Computed values

formula  symmetry  functional  remark  V/N [Å^3/atom]  lab value
calcite-type cobaltous carbonate  -  PBEsol, at 300 K with vibrations, on the crystal relaxed again in that  -  9  volume 9.37 Å³/atom (diffraction)
Pb₄Ga₄GeS₁₂  P-42₁c  HSEsol  -  23  volume 23.43 Å³/atom (293 K, diffraction)
Tl2TeI6  P21/c  LDA  -  37  volume 40.12 Å³/atom (diffraction)
CeRu₂Si₂  I4/mmm  PBE  -  17  volume 17.15 Å³/atom (diffraction)
CdI2-type vanadous chloride  -  PBE+U  -  26  -
MnPSe₃ (manganese selenophosphate)  R-3  optB86b-vdW  -  23  -
3C-carborundum  F-43m  OFR2  -  10  volume 10.35 Å³/atom (diffraction)
YAu₂  I4/mmm  vdW-DF2  -  23  -
CdCl₂ (cadmium dichloride)  R-3m  rVV10  -  25  volume 24.94 Å³/atom (diffraction)
delta-niobium(III) nitride  -  r2SCAN  -  11  volume 10.47 Å³/atom (diffraction)
Sm₄GaSbS₉  Aea2  rev-vdW-DF2  -  23  volume 22.52 Å³/atom (293 K, diffraction)
rock salt manganous oxide  -  r²SCAN0  -  11  volume 10.99 Å³/atom (diffraction)
W₁₈O₄₉ (purple tungsten oxide)  P2/m  r²SCAN+rVV10  -  13  volume 13.13 Å³/atom (diffraction)
TbN  Fm-3m  r²SCAN0  -  15  volume 15.01 Å³/atom (diffraction)
Na₂ZnSn₂S₆  Fdd2  revPBE+D3  -  24  volume 25.28 Å³/atom (293 K, diffraction)
YPtSb (yttrium platinum antimonide)  F-43m  HSEsol  -  23  volume 23.05 Å³/atom (diffraction)
Ba₂GaSe₄  P2₁/c  PBEsol  -  30  -
CsSmCdSe₃  Cmcm  r2SCAN  -  33  volume 31.66 Å³/atom (153 K, diffraction)
Heusler Rh₂MnGe  Fm-3m  r2SCAN  -  14  -
A15 trivanadium silicide  -  PBE+D3  -  12  volume 13.03 Å³/atom (diffraction)
Cs₂Hg₃I₈  Cm  AM05  it relaxed far from the starting structure  53  volume 45.23 Å³/atom (294 K, diffraction)
1T-nickel ditelluride  P-3m1  LDA  -  21  volume 22.94 Å³/atom (diffraction)
monoclinic samarium sesquioxide  -  vdW-DF-cx  -  15  volume 14.97 Å³/atom (diffraction)
CsCl-type TiCo  -  RPBE  -  14  -